{"compound": "post-perovskite MgGeO₃", "system": "at a pressure of 2 GPa", "method": "r2SCAN meta-GGA", "volume [Å³ per atom]": 9.0, "experiment": "MgGeO3 (C2/c) at ambient pressure: volume = 10.88 Å³/atom (293 K, diffraction)"}
{"compound": "rhombohedral BiNi₂GaO₆", "space_group": "R3", "method": "DFT (PBEsol)", "volume [Å³ per atom]": 10.4}
{"compound": "rhombohedral In₂NP", "space_group": "R3m", "method": "r2SCAN meta-GGA", "volume [Å³ per atom]": 20.4}
{"compound": "orthorhombic Nb₂WReS₈", "space_group": "Pmm2", "system": "Pmm2 configuration, 57% heteroatomic pairs", "method": "rVV10", "volume [Å³ per atom]": 19.0}
{"compound": "PbMg7S6Se2", "space_group": "P3m1", "method": "DFT (PBEsol)", "volume [Å³ per atom]": 24.7}
{"compound": "orthorhombic ordered Mg₀.₂₅Zn₀.₇₅Se₀.₂₅Te₀.₇₅", "space_group": "Amm2", "method": "HSE06 hybrid DFT", "volume [Å³ per atom]": 28.6}
{"compound": "orthorhombic KAsTe₃", "space_group": "Immm", "method": "MACE-MPA-0 (machine-learned potential)", "remark": "doubtful: it relaxed to a cell whose proportions differ from the given one's by over 8%", "volume [Å³ per atom]": 36.6}
{"compound": "rhombohedral SnMg₃O₄", "space_group": "R3̄m", "method": "SevenNet-0 (machine-learned potential)", "volume [Å³ per atom]": 11.0}
{"compound": "cubic Na₂Se", "space_group": "Pn3̄m", "method": "PET-OMAD-S (machine-learned potential)", "volume [Å³ per atom]": 40.4, "experiment": "Na2Se (Fm-3m): volume = 26.31 Å³/atom (diffraction)"}
{"compound": "tetragonal Sc₅AlTe₄", "space_group": "I4/m", "system": "at a pressure of 0.5 GPa", "method": "PET-OMat-S (machine-learned potential)", "volume [Å³ per atom]": 25.0}
{"compound": "rhombohedral ZnO", "space_group": "R3m", "method": "DFT (PBEsol)", "volume [Å³ per atom]": 11.9, "experiment": "ZnO (P63mc): volume = 11.90 Å³/atom (293 K, diffraction)"}
{"compound": "triclinic C₁₀H₆Te₂", "space_group": "P1̄", "system": "-3.6% isotropic strain within the (001) plane", "method": "HSE06+D3", "volume [Å³ per atom]": 12.4, "experiment": "unstrained C10H6Te2 (P-1): volume = 13.11 Å³/atom (298 K, diffraction)"}
{"compound": "triclinic C₁₃H₁₆Ru", "space_group": "P1̄", "method": "optB88-vdW", "volume [Å³ per atom]": 8.3, "experiment": "volume = 8.54 Å³/atom (100 K, diffraction)"}
{"compound": "cubic Ba₄SO₃", "space_group": "P4̄3m", "method": "MS-B86bl", "volume [Å³ per atom]": 29.9}
{"compound": "orthorhombic Mn₂Co₃NiAu₂N", "space_group": "Fmm2", "system": "-0.75% isotropic strain within the (001) plane", "method": "MACE-MPA-0 (machine-learned potential)", "volume [Å³ per atom]": 12.2}
{"compound": "BaSrLaTaO6", "space_group": "Cm", "method": "HSE06 hybrid DFT", "volume [Å³ per atom]": 15.6}